According to r²SCAN, Al2AsSb (P-4m2) has a formation energy per atom of -0.4 eV per atom.
According to r²SCAN, TiMoN (I41md) has an elastic stiffness constant C33 of 261.7 GPa, an elastic stiffness constant C44 of 98.37 GPa, a Drude ħω_p (rms average over x, y and z) of 3.243 eV, an intraband plasma energy for polarisation parallel to the basal plane of 3.537 eV, a Drude plasma frequency for light polarized along c of 2.556 eV and a ρ × λ (directional average) of 13.39 10⁻¹⁶ Ω m².
According to PBE, L12 Sc3In has a bulk elastic modulus of 61 GPa.
According to PBEsol, gold has an elastic stiffness constant C44 of 34.88 GPa, a Drude ħω_p (rms average over x, y and z) of 8.928 eV, a ρ × λ (directional average) of 8.361 10⁻¹⁶ Ω m², a VRH Poisson's ratio of 0.435, a speed of sound (longitudinal, polycrystalline) of 3.278 km s⁻¹ and a transverse acoustic velocity v_T in polycrystalline form of 1.109 km s⁻¹. As measured, it has a C44 of 43.6 GPa (fcc, single crystal), a plasma energy of 9 eV (Drude, interband term separate), a Poisson's ratio of 0.42 (fcc), a longitudinal speed of sound of 3316 m/s and a transverse speed of sound of 1200 m/s (293 K, hard drawn).
At the PBEsol level, perovskite-type ScRh3B shows a VRH Poisson's ratio of 0.286, a speed of sound (longitudinal, polycrystalline) of 6.375 km s⁻¹, a transverse acoustic velocity v_T in polycrystalline form of 3.491 km s⁻¹ and a Debye temperature from elastic constants of 486.6 K.
According to PBEsol, α-calcium metal (-1% biaxial strain in the (111) plane) has a DOS near E_F (about ±0.2 eV) of 1.269 states/eV per atom, an average band velocity magnitude at E_F of 3.614 10⁵ m/s, a Drude ħω_p (rms average over x, y and z) of 4.012 eV, an intraband plasma energy for polarisation parallel to the basal plane of 4.044 eV, a Drude plasma frequency for light polarized along c of 3.949 eV and a ρ × λ (directional average) of 11.72 10⁻¹⁶ Ω m².
According to rSCAN, rock-salt rubidium hydride has a calculated bandgap energy of 3.2 eV. In experiments on it, the band gap is 4.91 eV (powder, optical transmission).
At the GW (G0W0 from PBEsol) level, GaAlN2 (P4/mmm) (at 20 GPa) shows a calculated bandgap energy of 3.0 eV.
According to PBEsol, c-boron monophosphide (remark: without LO-TO splitting) has a highest phonon wavenumber at q = 0 (without LO–TO splitting) of 812 cm⁻¹. In experiments on it, the highest zone-centre phonon is 794 cm⁻¹ (zinc blende, 300 K, Raman scattering).
At the PET-OMAD-S (machine-learned potential) level, AlB2-type yttrium disilicide shows a V/N of 19 Å3/atom. In experiments on it, the volume is 17.71 Å³/atom (diffraction).
According to MACE-MPA-0 (machine-learned potential), ZrVC2 (R3m) (remark: without LO-TO splitting) has a highest phonon wavenumber at q = 0 (without LO–TO splitting) of 635 cm⁻¹.
According to GW (G0W0 from PBE), cubic strontium difluoride (Fm-3m) has a calculated direct gap E_g,dir of 10.33 eV.
At the r²SCAN level, ZnTe (F-43m) shows a calculated bandgap energy of 1.9 eV. Experimentally, it has a band gap of 2.3 eV (bulk).
At the PBEsol+D3 level, cristobalite-like boron orthophosphate (+1% biaxial strain in the (100) plane) shows a V/N of 10 Å3/atom. As measured, unstrained BPO4 (I-4) has a volume of 10.38 Å³/atom (diffraction).
According to AM05, GaBPSb (P3m1) has an effective mass of electrons of 0.38 mₑ.
At the MACE-MPA-0 (machine-learned potential) level, WSiC2 (P-4m2) shows a min. optical phonon freq. at Γ (imag. as negative) of 194.8 cm⁻¹.
According to HSE06@PBE, trilithium arsenide (P63/mmc) has a calculated direct gap E_g,dir of 2.572 eV.
According to PET-OMAD-S (machine-learned potential), hcp elemental magnesium (P63/mmc) (+4.5% biaxial strain in the (10-10) plane) has a V/N of 24 Å3/atom. As measured, unstrained Mg (P63/mmc) has a volume of 23.79 Å³/atom (diffraction).
According to revTPSS, GaAl2BN4 (I-42m) has a calculated bandgap energy of 3.0 eV.
According to PBE+D3, BaAu2 (P6/mmm) has a DOS near E_F (about ±0.2 eV) of 0.307 states/eV per atom and an average band velocity magnitude at E_F of 7.071 10⁵ m/s.
According to PBEsol, cubic dilithium sulfide (at 5 GPa) (remark: without LO-TO splitting) has a highest phonon wavenumber at q = 0 (without LO–TO splitting) of 435 cm⁻¹. Experiment gives Li2S (Fm-3m) at ambient pressure a highest zone-centre phonon of 373 cm⁻¹ (powder, Raman spectroscopy).
According to PBEsol, m-lanthanum orthoniobate (at 8 GPa) has a bulk elastic modulus of 171 GPa. As measured, LaNbO4 (C2/c) has a bulk modulus of 111 GPa (high-pressure study to 3.3 GPa).
According to r²SCAN, MoGeSi (Fdd2) has a formation energy per atom of -0.2 eV per atom.
According to PBE, Ru2Ir (P-3m1) has a V/N of 14 Å3/atom.